Calculations on RaSrNBr (space group R-3m, No. 166) with r²SCAN+rVV10 yield a density of 6.14 g/cm3, an E_compound − E_competing phases of 20 meV per atom and a cohesive energy of the solid of 3.89 eV atom⁻¹.
With vdW-DF3-opt2, we obtain for HfTe5 (space group Cmcm, No. 63) a net magnetization of 0.00 μB per atom.
With r²SCAN+rVV10, we obtain for a (130) slab of Sm4AlS2 (space group Cmcm, No. 63) a specific surface energy of 1.02 J/m².
With r²SCAN, we obtain for the (101) surface of EuSnI4 (space group P21) a specific surface energy of 0.13 J/m².
With r²SCAN, we obtain for a (110) slab of MnCoSi2 (space group P2_1, No. 4) a specific surface energy of 1.86 J/m².
With r²SCAN+D4, we obtain for the (001) surface of C6N4 (space group P21/c) a specific surface energy of 0.11 J/m².
Experimentally, TiN (Fm-3m) has a bulk modulus of 282 GPa (powder, radial X-ray diffraction in a diamond-anvil cell at 54.7 degrees). Calculations on rock-salt TiN (space group Fm-3m) with the RPA on the bulk modulus (on r²SCAN's orbitals) yield a random phase approximation (RPA) bulk modulus B of 284 GPa.
Calculations on Zr3WN6 (space group Cmc2_1, No. 36) with r²SCAN yield a cell volume per atom of 12.5 Å³/atom.
With r²SCAN, we obtain for YCo2Zn10 (space group Fmmm, No. 69) a ΔEf of -0.19 eV atom⁻¹.
With r²SCAN+rVV10, we obtain for cubic antiperovskite Sr3PN a ΔEf of -1.02 eV atom⁻¹.
Experimentally, Mg3(BO3)2 (Pnnm) has a density of 3.1 g/cm³ (kotoite). Calculations on Mg3(BO3)2 (space group Pnnm) with r²SCAN yield a density of 3.10 g/cm3, an E_compound − E_competing phases of -11 meV per atom and a cohesive energy of the solid of 6.03 eV atom⁻¹.
Calculations on MgHg2Se3 (space group Imm2, No. 44) with r²SCAN+rVV10 yield an elastic shear modulus of 14 GPa and an elastic modulus of 38 GPa.